First-principles data

crystal; symmetry; case; method; remark; result; measured
RhPb2; I4/mcm; (101) surface, 11.0 Å film; DFT-PBEsol; -; density of states within about 0.2 eV of the Fermi energy 0.644 states/eV per atom; -
orthorhombic PdNiGeSi; No. 31; (010)-oriented surface, film 17.2 angstroms in thickness; DFT-PBE; -; density of states within about 0.2 eV of the Fermi energy 0.426 states/eV per atom; -
trigonal K2PtC2; No. 164; -; DFT (LDA); doubtful: it includes the strain energy of another functional's geometry; ΔHf -0.02 eV per atom; -
Sc3Al2N5; R-3m; neutral Al-on-Sc antisite (site 2 of 2), 40-atom cell; HSEsol; -; "computed largest energy gap near the Fermi level 1.730 eV; computed HOMO-LUMO gap 1.730 eV"; -
orthorhombic HfPtSi; No. 62; -; DFT-PBEsol; -; volume 15.8 A^3/atom; volume 15.91 Å³/atom (diffraction)
zinc-blende GaN; F-43m; -; DFT-PBE; -; volume 11.8 A^3/atom; GaN (P63mc): volume 11.52 Å³/atom (diffraction)
tetragonal rutile SnO2; -; (001)-oriented surface, film 4.8 angstroms in thickness; DFT-PBEsol; -; E_vac − E_VBM 6.25 eV; SnO2 (rutile, P42/mnm): ionisation energy 8.5 eV
LiNbO3; -; (10-11) film, about 9 Å thick, with S for the outermost O; DFT (r2SCAN); -; electron affinity (EA) 4.42 eV; -
rock-salt PbSe; Fm-3m; (001) surface, 18.5 Å film; SCAN; -; electron affinity (EA) 3.59 eV; PbSe (Fm-3m): electron affinity 4.2 eV
tetragonal LaAgOS; No. 129; (100)-oriented surface, film 8.1 angstroms in thickness; DFT-PBEsol; -; computed band gap 1.21 eV; -
tetragonal In3NAs2; No. 119; -; DFT (r2SCAN); -; volume 23.5 A^3/atom; -
CrTaO4; Pmn21; -; DFT-PBEsol; -; volume 11.8 A^3/atom; -
beta-Si3N4; -; (0001)-oriented surface, film 5.8 angstroms in thickness; DFT (LDA); -; "mean NN distance 1.656 Å; film thickness t from the outermost nuclear positions 4.808 Å; separation of the closest pair of atoms 1.606 Å"; -
Li2CdSiGe2; R3m; (11-20) surface, 8.7 Å film; DFT-PBE; doubtful; work function 3.65 eV; -
monoclinic Ge2BiSbTe5; No. 8; -; DFT-PBEsol; doubtful: the gap is so narrow that the bands may be crossed or inverted; computed band gap 0.12 eV; -
Zr2SiGe; Pmn21; (100) surface, 11.5 Å film; PET-MAD-S 1.6 (machine-learned potential); -; surface energy 1.76 J m⁻²; -
orthorhombic PdAuIn4Sb4; No. 21; (010)-oriented surface, film 5.9 angstroms in thickness; MACE-MPA-0 (machine-learned potential); -; surface energy 0.32 J m⁻²; -
tetragonal Cs2TiBrICl4; No. 107; -; DFT (LDA); -; "direction-averaged hole mass mh (harmonic mean) 0.746 m_0; energy of mixing ΔE_mix (reference states: Cs2TiBrI5 and Cs2TiBrCl5, both in space group I4mm) 8.099 meV atom⁻¹"; -
BeGeAs2; R3m; (11-20) surface, 5.7 Å film; SCAN; -; computed band gap 0.00 eV; -
trigonal ZnSiN2; No. 156; (11-20)-oriented surface, film 4.6 angstroms in thickness; DFT-PBE; -; electron affinity (EA) 4.47 eV; -
trigonal GeSi5; No. 156; -; HSE06@PBE; -; computed minimum direct band gap 2.131 eV; -
Zr2Rh2BiSb; R3m; (11-20) surface, 4.5 Å film; DFT-PBE; -; "mean NN distance 2.568 Å; film thickness t from the outermost nuclear positions 2.958 Å; separation of the closest pair of atoms 2.455 Å"; -
zinc-blende SnGe; -; -; DFT-PBEsol; -; density of states within about 0.4 eV of the Fermi energy 0.061 states/eV per atom; -
BeHgZn2Te4; Pm; neutral Te interstitial, 32-atom cell, from the pure elements; DFT-PBEsol; -; E_f 1.43 eV; -